MACE-MPA-0 (machine-learned potential) predicts that Bi2FeAlO6 (C2/m) has a bulk modulus B of 110 GPa.
PBE gives CdMn2Te3 (P3m1) (ε = +2% along [0001], all other strain components zero) a mean distance to the closest neighbouring atom of 2.940 angstrom, a shortest bond length from Cd to its first coordination sphere of 3.045 angstrom and a maximum first-shell Cd–neighbour separation r_max of 3.114 angstrom.
PBEsol predicts that RuNiCu3 (I4mm) (-2.4% biaxial strain in the (110) plane) has a computed energy band gap of 0.00 eV.
rev-vdW-DF2 gives Sn2MgO3 (P4/nmm) (-0.75% biaxial strain in the (001) plane) a length of lattice vector a of 3.886 angstrom, a lattice constant c of 13.89 angstrom, a crystallographic density Dx of 4.903 g/cm³, a mean distance to the closest neighbouring atom of 2.156 angstrom, a shortest bond length from Mg to its first coordination sphere of 1.954 angstrom and a maximum first-shell Mg–neighbour separation r_max of 1.954 angstrom.
HSE06@PBE predicts that W2SeTe3 (P3m1) has a computed energy band gap of 1.03 eV.
r2SCAN gives a sheet of WMoS3Se a mean 2D Young's modulus of 132.5 N/m.
rigid-ion Morse (force field) predicts that Ba3Sn2TiO9 (P4/mmm) (+1.6% biaxial strain in the (100) plane) has a volume per atom of 13.9 Å3/atom.
GFN1-xTB (tight binding) gives B2NAs (P-4m2) (-1.5% uniaxial strain along [001]) a strain energy of 2.286 meV/atom and a stress along the uniaxial loading direction (positive for tension) of -5.071 GPa.
rigid-ion Morse (force field) gives rutile tin dioxide (P4_2/mnm) (ε_[001] = +1%, uniaxial) (remark: without LO-TO splitting) a highest phonon wavenumber at q = 0 (without LO–TO splitting) of 855 cm-1. Measurements on unstrained SnO2 (rutile, P42/mnm) find a highest zone-centre phonon of 776 cm⁻¹ (single crystal, B2g, Raman).
PET-OMat-S (machine-learned potential) predicts that Ni3CuAl4 (P4/mmm) has a softest optical mode frequency at q = 0 (negative if unstable) of 110.1 cm-1.
HSE06 predicts that NaBaTiBiO6 (F-43m) has a computed energy band gap of 1.94 eV.
LDA predicts that Ti2Si3C5 (P3m1) (ε_[0001] = -0.5%, uniaxial) has a hole eff. mass (directional harmonic avg.) of 0.822 m_0, a strain energy of 0.276 meV/atom and a stress along the uniaxial loading direction (positive for tension) of -1.605 GPa.
MS2 gives RuRhAl2 (Fm-3m) a mean density of states in a window of roughly ±0.2 eV centred on EF of 0.252 states/eV per atom and an avg. Fermi velocity vF of 9.025 10⁵ m/s.
r2SCAN predicts that Ba2TiTaO6 (P4/mmm) has a mean density of states in a window of roughly ±0.2 eV centred on EF of 0.233 states/eV per atom.
LDA gives MgCdTe2 (P4/mmm) (-1.5% uniaxial strain along [001], other dimensions held) a mean distance to the closest neighbouring atom of 2.910 angstrom, a shortest bond length from Mg to its first coordination sphere of 2.910 angstrom and a maximum first-shell Mg–neighbour separation r_max of 2.951 angstrom.
r2SCAN predicts that a sheet of germanium monosulfide (uniaxial ε = +1.5% along the shortest lattice translation) has an E_vac − E_CBM of 3.27 eV.
r2SCAN predicts that La2TiCoO6 (Fm-3m) (P = 4 GPa) has a mean density of states in a window of roughly ±0.2 eV centred on EF of 0.458 states/eV per atom, a spin polarisation in the vicinity of the Fermi level of -99.98 % and a highest spin moment of any atom of 2.654 Bohr magnetons. Experiment gives La2TiCoO6 (P21/c) at ambient pressure an ordered moment of 2.88 μB (for Co, 1.5 K, neutron powder diffraction).
PBE gives wurtzite indium antimonide (P6_3mc) a softest optical mode frequency at q = 0 (negative if unstable) of 25.55 cm-1.
PBE+D3(BJ) predicts that WSSe (P3m1) (biaxially strained by +1.6% in the (0001) plane) has a hole eff. mass (directional harmonic avg.) of 0.737 m_0, a strain energy of 7.337 meV/atom and an average in-plane stress (tensile positive) of 4.036 GPa.
PBE predicts that Ni2In-type Mn2Sn (ε = +1% along [1-100], all other strain components zero) has a mean density of states in a window of roughly ±0.2 eV centred on EF of 0.619 states/eV per atom, a spin polarisation in the vicinity of the Fermi level of -5.77 %, a highest spin moment of any atom of 3.049 Bohr magnetons, a strain energy of 0.920 meV/atom and a stress along the uniaxial loading direction (positive for tension) of 1.864 GPa.
PBEsol gives Al4AsP3 (P-43m) a Hill-averaged shear modulus GH of 44.33 GPa, an aggregate Young's modulus Y (VRH) of 112.9 GPa, a C11 of 123.1 GPa, a C12 of 63.01 GPa and a C44 of 57.56 GPa.
PBE predicts that sulvanite-type copper tantalum selenide has a volume per atom of 23.3 Å3/atom.
LDA gives VSiO4 (I41md) a formation enthalpy of -3.02 eV per atom.
PET-OMAD-S (machine-learned potential) predicts that Rb2PbPBr (Cmmm) has a softest optical mode frequency at q = 0 (negative if unstable) of 28.55 cm-1.